Task: estimate the DFT (PBE) result for Mn6AuGaC2 [P4/mmm].
Answer: volume 11.9 Å³ per atom

Task: estimate the PBE+U result for Rb2InFeO4 [P21/m].
Answer: volume 18.7 Å³ per atom

Task: estimate the MACE-MPA-0+D3(BJ) (machine-learned potential) result for wurtzite gallium(III) antimonide (uniaxial strain ε = -1.5% along [0001]).
Answer: volume 28.4 Å³ per atom

Task: estimate the DFT (PBEsol) result for TaNbC2 [P-3m1].
Answer: volume 11.0 Å³ per atom

Task: estimate the EAM (force field) result for FeMo2 [P-3m1] (P-3m1 order with 42% unlike pairs).
Answer: volume 14.4 Å³ per atom

Task: estimate the DFT (PBE) result for InCu7O4 [C2/m].
Answer: volume 14.9 Å³ per atom

Q: What does DFT (PBE) give for tungsten diarsenide [C2/m] (-0.8% biaxial strain parallel to (010))?
A: The volume is 17.1 Å³ per atom.

As measured, Rb2KVF6 (Fm-3m) has a volume of 17.36 Å³/atom (diffraction).
Q: What does WC give for elpasolite Rb2KVF6?
A: The volume is 17.3 Å³ per atom.

Q: What does PET-MAD-S 1.6 (machine-learned potential) give for AgInAsCl [P3m1] (+2% biaxial strain in the (0001) plane)?
A: The volume is 28.7 Å³ per atom.

Task: estimate the SevenNet-0 (machine-learned potential) result for NbP [P-6m2].
Answer: volume 16.2 Å³ per atom

Task: estimate the DFT (PBEsol) result for Sc5Al2N7 [C2/m].
Answer: volume 10.4 Å³ per atom

Q: What does MACE-MPA-0 (machine-learned potential) give for Hf4Co7Ge6 [Im-3m]?
A: The volume is 14.2 Å³ per atom.